Computed values

When t-Te (+1% biaxial strain parallel to (0001)) is calculated with PBEsol+D3(BJ), the volume per atom is 30.3 Å3/atom. When unstrained Te (P3221) is measured, the volume is 33.77 Å³/atom (diffraction).

When monoclinic BePb4S4Se (No. 8) is calculated with PET-OMat-S (machine-learned potential), the volume per atom is 27.1 Å3/atom.

When orthorhombic iridium tungsten oxide (IrWO5) (No. 38) (+1.6% biaxial strain parallel to (001)) is calculated with MACE-MPA-0 (machine-learned potential), the volume per atom is 14.0 Å3/atom.

We ran MACE-MPA-0 (machine-learned potential) on wurtzite HgTe (No. 186) (input geometry: Cmc2_1, No. 36) and found that its volume per atom is 37.1 Å3/atom. In the lab, HgTe (F-43m) shows a volume of 33.85 Å³/atom (diffraction).

When cubic ordered In0.5Ga0.5 (No. 221) is calculated with PBEsol, the volume per atom is 21.7 Å3/atom.

We ran PBE on orthorhombic barium cobalt phosphide (Ba2Co3P4) (No. 72) and found that its volume per atom is 21.6 Å3/atom.

We ran PBEsol on fcc Pt (external pressure of 16 GPa) and found that its volume per atom is 14.3 Å3/atom. In experiments on Pt (Fm-3m) at ambient pressure, the volume is 15.08 Å³/atom (diffraction).

We ran PBE on rhombohedral ordered AlP0.5As0.5 (No. 160) and found that its volume per atom is 22.2 Å3/atom.

We ran PBEsol on monoclinic Ti-W compound TiW (No. 11) (+0.5% biaxial strain parallel to (001)) and found that its volume per atom is 15.8 Å3/atom.

We ran PET-OMat-S (machine-learned potential) on tetragonal Al3PAs2 (No. 119) (uniaxially strained by -2.25% along [100]) and found that its volume per atom is 22.3 Å3/atom.

When double perovskite MoFeBa2O6 (uniaxially strained by -0.75% along [111]) is calculated with PBEsol, the volume per atom is 13.0 Å3/atom. As measured, unstrained MoFeBa2O6 (Fm-3m) has a volume of 13.13 Å³/atom (diffraction).

When orthorhombic tungsten molybdenum oxide (W2MoO9) (No. 65) (uniaxially strained by -1.5% along [001]) is calculated with SevenNet-0 (machine-learned potential), the volume per atom is 14.2 Å3/atom.